Compound  Space group  Case  Method  Remark  Cell volume per atom [Å3/atom]  lab value
Ge2In2STe4  Cm, monoclinic  P = 4 GPa  DFT (r2SCAN)  -  26.1  -
Pt2Cu3  P-3m1  -  SevenNet-0 (machine-learned potential)  -  15.5  -
Li3PS4  I-42m  -  DFT-PBE  -  19.9  -
arsenic(III) chloride  P212121, orthorhombic  under uniaxial strain of -1% in the [001] direction  r²SCAN+D3(BJ)  -  27.5  -
Ga2PSb  P3m1  -  DFT-PBE  -  25.3  -
RbCuMnN2  P-4m2, tetragonal  P = 3 GPa  DFT-PBE  -  16.0  -
BiGaTe2H2  Pmm2, orthorhombic  -  PET-MAD-S 1.6 (machine-learned potential)  -  22.7  -
CSi2  Cm, monoclinic  -  PET-MAD-S 1.6 (machine-learned potential)  -  13.3  -
SnGe5N8  Pm  -  DFT (r2SCAN)  -  13.0  -
TiNi2Ag  Fm-3m, cubic  -  PET-OMat-S (machine-learned potential)  -  13.6  -
AlB2-type VB2  P6/mmm  -  DFT-PBEsol  -  7.7  volume 7.93 Å³/atom (295 K, diffraction)
HfTi2O6  C2, monoclinic  -  MACE-MPA-0 (machine-learned potential)  -  20.6  -
3R-copper indium oxide  -  -  PET-OMat-S+D3(BJ) (machine-learned potential)  -  13.9  volume 13.60 Å³/atom (diffraction)
RbSe4I  F-43m  -  DFT-PBE  -  48.5  -
nickel stannate  R-3, rhombohedral  -  SevenNet-l3i5 (machine-learned potential)  -  11.6  -
ordered Hg0.2Cd0.8Te  I-4, tetragonal  -  DFT-PBEsol  -  34.0  -
Nb2Ti2CN3  Cmmm  -2.25% uniaxial strain along [001]  TPSS  -  10.4  -
In2GaAlSb4  Pmm2, orthorhombic  under uniaxial strain of -2% in the [010] direction  MACE-MPA-0 (machine-learned potential)  -  32.5  -
Rb4SrNi3F12  R-3m, rhombohedral  -  PBE+U  -  17.2  -
wolframite-type ScTaO4  P2/c  -3% biaxial strain in the (001) plane  BLYP  -  11.8  -
AuAg9In2  Cmmm  at 12 GPa  DFT (r2SCAN)  -  16.5  -
ScBN2  P-3m1, trigonal  -  rev-vdW-DF2  -  9.9  -
InTaCl8  P2, monoclinic  -  DFT (LDA)  doubtful: it relaxed to a cell whose proportions differ from the given one's by over 8%  24.6  -
SrHg2As2  P-3m1, trigonal  -  PET-OMAD-S (machine-learned potential)  -  25.3  -
Li2GaAlO4  C2/m, monoclinic  -  SevenNet-l3i5 (machine-learned potential)  -  8.8  -
4H-zinc sulphide  -  input structure: variant 2 in space group P63mc  DFT (r2SCAN)  -  19.6  volume 19.81 Å³/atom (4-layer polytype, diffraction)
BaTl2  P63/mmc, hexagonal  -  DFT-PBEsol  -  33.0  -
MgLiSn  F-43m, cubic  -  PET-OMAD-S (machine-learned potential)  -  21.5  -
BiAsTe2  P3m1, trigonal  -  r²SCAN+rVV10  -  30.5  -
Li5F3Cl2  R-3m  at 1.5 GPa  PET-OMAD-S+D3(BJ) (machine-learned potential)  -  10.5  -
Ru2Pt  P-3m1  -  PET-OMat-S (machine-learned potential)  -  14.4  -
ruthenium(IV) oxide  I41/amd, tetragonal  -  GFN1-xTB (tight binding)  -  12.2  RuO2 (P42/mnm): volume 10.45 Å³/atom (diffraction)